With r2SCAN, we obtain for cubic AgLaO3 (Pm-3m) a volume per atom of 13 A^3/atom.
Calculations on monoclinic W3TaS2Se6 (Pm) (-1.5% uniaxial strain along [001]) with PBE+D3(BJ) yield a longest S bond length in the first coordination shell of 2.424 angstrom and a ⟨ε⊥⟩ of 0.067 %.
With r2SCAN, we obtain for tetragonal Hf2SrBaO6 (P4/mmm) (-0.5% uniaxial strain along [001]) a lattice parameter along the a axis of 4.138 angstrom, a c lattice constant of 8.227 angstrom, a mass density of 7.990 g/cm³, an average nearest-neighbor distance ⟨dNN⟩ of 2.226 angstrom, a minimum first-shell distance around Hf of 2.031 angstrom and a longest Hf bond length in the first coordination shell of 2.083 angstrom.
Calculations on monoclinic AlGa6InN8 (Pm) (+0.5% biaxial strain in the (010) plane) with HSE06@PBE yield a computed lowest direct band-gap energy E_dir of 2.639 eV.
With LDA, we obtain for orthorhombic SnPbCd2S4 (Cmmm) a formation enthalpy of -0.5 eV/atom.
Calculations on tetragonal ordered InP0.75As0.25 (I-42m) with GFN1-xTB (tight binding) yield a bulk modulus of 64 GPa.
With PW91, we obtain for orthorhombic Sn3CuO4 (Fmm2) (remark: doubtful) a me* of 0.90 m_e.
With PBE+D3(BJ), we obtain for monoclinic ordered MoS1.5Se0.5 (P21/m) (+1% uniaxial strain along [010]) a lattice parameter along the a axis of 5.490 angstrom, a b-axis lattice constant of 3.211 angstrom, a c lattice constant of 12.27 angstrom, a mass density of 5.638 g/cm³, an average nearest-neighbor distance ⟨dNN⟩ of 2.417 angstrom and a minimum first-shell distance around Se of 2.518 angstrom.
Calculations on rhombohedral InSc6N7 (R-3m) (at 6 GPa) with BLYP yield a computed lowest direct band-gap energy E_dir of 1.204 eV.
With PBE, we obtain for trigonal Al5GaN6 (P31m) (+2% biaxial strain in the (11-20) plane) a total (electronic + ionic) dielectric constant of 9.
Calculations on rhombohedral GaIn2YO6 (R3) (on the lattice of BiIn2GaO6) with LDA yield a computed lowest direct band-gap energy E_dir of 1.884 eV.
Calculations on orthorhombic HfSnO4 (Cmmm) with PBE yield a volume per atom of 13 A^3/atom.
Calculations on Eu2NiGa12 (P4/nbm) with PBE+U yield a highest spin magnetic moment among all atomic sites of 6.720 μ_B.
Calculations on monoclinic ordered Cd0.75Zn0.25S (Cm) (-1.2% uniaxial strain along [100]) with Stillinger-Weber (force field) yield an E_strained − E_unstrained of 1.029 meV/atom and a uniaxial tensile stress (negative in compression) of -1.158 GPa.
Calculations on Hg2BrI (I4mm) (on the lattice of Hg2ClI) with HSE06@PBE yield a computed energy gap of 2.5 eV.
Calculations on trigonal ordered AlSe0.75S0.25 (P3m1) with r2SCAN yield a directional harmonic mean hole mass ⟨1/mh*⟩⁻¹ of 0.490 m_e.
With PBE, we obtain for hexagonal Mo3Ta2C5 (P-6m2) (remark: doubtful: it includes the strain energy of another functional's geometry) a formation enthalpy of -0.2 eV/atom.
With PBEsol, we obtain for orthorhombic W5Ti2 (Fmmm) (+2% uniaxial strain along [100], other dimensions held) an average nearest-neighbor distance ⟨dNN⟩ of 2.732 angstrom, a minimum first-shell distance around W of 2.719 angstrom and a longest W bond length in the first coordination shell of 2.757 angstrom.
Calculations on cubic BaZrO3 (Pm-3m) (-0.8% biaxial strain in the (110) plane) with SCAN yield a computed lowest direct band-gap energy E_dir of 3.899 eV. As measured, unstrained BaZrO3 (cubic perovskite, Pm-3m) has a smallest direct gap of 4.86 eV (UV-visible transmittance).
With PBE, we obtain for NaLiSb2F12 (R-3m) (-0.8% biaxial strain in the (10-10) plane) a computed energy gap of 4.8 eV.
Calculations on trigonal Cd3SeTe2 (P3m1) with PBEsol yield a bulk modulus of 44 GPa.
With PBEsol, we obtain for tetragonal Hf2CaBaO6 (P4/mmm) a volume per atom of 14 A^3/atom.
With PBEsol, we obtain for tetragonal AlCuNiTi (P4mm) (-1.2% biaxial strain in the (001) plane) a volume per atom of 13 A^3/atom.
Calculations on orthorhombic HfTa2C3 (Immm) with PET-OMAD-S (machine-learned potential) yield a VRH shear modulus G of 162.1 GPa, an E_VRH of 408.2 GPa, a νH of 0.259, an aggregate compressional wave velocity VP of 5.943 km s⁻¹, a S-wave velocity of the polycrystalline material of 3.388 km s⁻¹ and a Debye temperature from elastic constants of 499.6 K.